DFT results

Calculations on the (11-20) surface of rhombohedral Ti2RhC (titanium rhodium carbide) in R-3m, no. 166 (5.9 Å film) with AM05 yield a calculated electronic band gap of 0.0 eV. With r2SCAN meta-GGA, we obtain for the (001) surface of tetragonal BaIr4Ge6 (barium iridium germanide) in I-42m, no. 121 (4.5 Å film) a calculated electronic band gap of 0.0 eV. Calculations on triclinic Co2Se2BrCl in P-1, no. 2 with r²SCANh yield a calculated electronic band gap of 1.9 eV. With HISS+SOC, we obtain for orthorhombic ordered In0.75Ga0.25As in Amm2, no. 38 a calculated electronic band gap of 0.9 eV. Experimentally, In0.75Ga0.25As (alloy, F-43m) has a band gap of 0.57 eV (13 K, photoluminescence). With M06-SX, we obtain for tetragonal BSi2P in I-42d, no. 122 a calculated electronic band gap of 0.8 eV. Calculations on a thin (0001)-oriented layer of Ta2Nb5 intermetallic (about 13 Å thick ({111} on the underlying cubic axes), with Ti for the outermost Ta) with GGA-PBEsol yield a calculated electronic band gap of 0.0 eV. With r2SCAN meta-GGA, we obtain for tetragonal Zr2AuAg intermetallic in I4/mmm, no. 139 a calculated electronic band gap of 0.0 eV. With DFT-LDA, we obtain for the (110) surface of ZrNi5Al4 in P4/mmm (6.1 Å film) a calculated electronic band gap of 0.0 eV. With r²SCAN+rVV10, we obtain for the (010) surface of orthorhombic NbCo intermetallic in Pnma, no. 62 (4.0 Å film) a calculated electronic band gap of 0.0 eV. Calculations on the (110) surface of tetragonal NbNi intermetallic in P4/mmm, no. 123 (13.4 Å film) with WC yield a calculated electronic band gap of 0.0 eV. With TASK, we obtain for monoclinic CsSnBiI4Br2 in Cc, no. 9 a calculated electronic band gap of 3.3 eV. Calculations on the (10-10) surface of In2AlAs3 in P-3m1 (6.8 Å film) with r2SCAN meta-GGA yield a calculated electronic band gap of 0.0 eV. With HSE06 hybrid DFT, we obtain for the (100) surface of tetragonal La4In2O (lanthanum indium oxide) in I4/mmm, no. 139 (12.2 Å film) a calculated electronic band gap of 0.0 eV. Calculations on cubic nickel monogermanide in P213, no. 198 with HSE06 hybrid DFT yield a calculated electronic band gap of 0.0 eV. Calculations on the (010) surface of orthorhombic CsNa2H3 (cesium sodium hydride) in Immm, no. 71 (9.5 Å film) with TPSS yield a calculated electronic band gap of 3.4 eV. Calculations on tetragonal Nb5AlSn2 intermetallic in I4/mcm, no. 140 with HSE06 hybrid DFT yield a calculated electronic band gap of 0.0 eV.